Computed values

Ba3Ti2O7 (Fmm2, orthorhombic), +1% biaxial strain in the (001) plane / GGA-PBEsol / cell length a 5.703 Å / lattice parameter b 21.30 Å / c 5.624 Å / mass density 6.027 g/cm^3 / avg. NN distance r_NN 2.133 Å / smallest first-neighbour distance of titanium 1.911 Å
FePtPdNi (Pmmm) / GGA-PBE / cell length a 3.666 Å / lattice parameter b 3.849 Å / c 3.871 Å / mass density 12.65 g/cm^3 / avg. NN distance r_NN 2.658 Å
KLaTiO4 (P4/nmm), -0.8% biaxial strain in the (001) plane / r²SCAN / cell length a 3.808 Å / c 13.62 Å / mass density 4.872 g/cm^3 / avg. NN distance r_NN 2.118 Å / smallest first-neighbour distance of lanthanum 2.357 Å / first-shell La bond distance (max.) 2.738 Å; vs expt.: unstrained KLaTiO4 (P4/nmm): a = 3.842, c = 13.47 Å (298 K, X-ray powder diffraction)
A15 V3Ir / DFT-LDA / cell length a 4.692 Å / mass density 11.09 g/cm^3 / avg. NN distance r_NN 2.415 Å; vs expt.: a = 4.788 Å (A15)
In4ScAlN6 (P3m1, trigonal), at 5 GPa / GGA-PBEsol / cell length a 3.419 Å / c 16.54 Å / mass density 6.100 g/cm^3 / avg. NN distance r_NN 2.049 Å / smallest first-neighbour distance of indium 2.106 Å / first-shell In bond distance (max.) 2.165 Å
BaLu2V2O7 (Imm2, orthorhombic) / PBE+U / cell length a 3.846 Å / lattice parameter b 19.51 Å / c 4.091 Å
Ti5Mo2C3N4 (Cm, monoclinic), -3% biaxial strain in the (001) plane / GGA-PBEsol / cell length a 12.71 Å / lattice parameter b 2.913 Å / c 7.529 Å / mass density 6.685 g/cm^3 / avg. NN distance r_NN 2.060 Å / smallest first-neighbour distance of titanium 2.043 Å
In5N2As3 (C2, monoclinic) / GGA-PBEsol / cell length a 12.38 Å / lattice parameter b 5.645 Å / c 8.809 Å / mass density 6.192 g/cm^3 / avg. NN distance r_NN 2.316 Å / lattice angle β of the conventional cell 133.9 deg
VHfZrNbO8 (I-4, tetragonal) / r²SCAN / cell length a 4.998 Å / c 10.37 Å / mass density 6.943 g/cm^3 / avg. NN distance r_NN 1.953 Å / smallest first-neighbour distance of oxygen 1.889 Å / first-shell O bond distance (max.) 2.274 Å
rock-salt barium selenide (Fm-3m, cubic), at 1.5 GPa / GGA-PBEsol / cell length a 6.475 Å / mass density 5.292 g/cm^3 / avg. NN distance r_NN 3.238 Å / smallest first-neighbour distance of selenium 3.238 Å / first-shell Se bond distance (max.) 3.238 Å / volumetric change -3.377 %; vs expt.: BaSe (NaCl type, Fm-3m) at ambient pressure: a = 6.593 Å (298 K); BaSe (cubic, Fm-3m) at ambient pressure: density 5.02 g/cm³ (298 K)
TiMoSi4 (Amm2, orthorhombic), -1.2% biaxial strain in the (100) plane / GGA-PBEsol / cell length a 3.628 Å / lattice parameter b 3.417 Å / c 13.32 Å / mass density 5.150 g/cm^3 / avg. NN distance r_NN 2.495 Å / smallest first-neighbour distance of molybdenum 2.579 Å
Ti2CS2 (I4/mmm, tetragonal), at 4 GPa / PBE+D3(BJ) / cell length a 4.030 Å / c 9.435 Å / mass density 3.725 g/cm^3 / avg. NN distance r_NN 2.213 Å / smallest first-neighbour distance of carbon 2.015 Å / first-shell C bond distance (max.) 2.015 Å
MnCoNi6 (P4/mmm, tetragonal) / GGA-PBEsol / cell length a 3.487 Å / c 7.004 Å / mass density 9.088 g/cm^3 / avg. NN distance r_NN 2.448 Å / smallest first-neighbour distance of cobalt 2.443 Å / first-shell Co bond distance (max.) 2.466 Å
BaHoFe4O7 (P2_1, monoclinic) / PBE+U / cell length a 6.348 Å / lattice parameter b 9.224 Å / c 6.366 Å / lattice angle β of the conventional cell 91.30 deg
Li18Si3Ge5 (P3m1, trigonal) / GGA-PBE / cell length a 4.446 Å / c 23.61 Å / mass density 2.351 g/cm^3 / avg. NN distance r_NN 2.572 Å
Ag5HgSbO6 (P-31c, trigonal) / GGA-PBE / cell length a 6.022 Å / c 12.47 Å / mass density 8.117 g/cm^3 / avg. NN distance r_NN 2.131 Å / smallest first-neighbour distance of antimony 2.043 Å / first-shell Sb bond distance (max.) 2.043 Å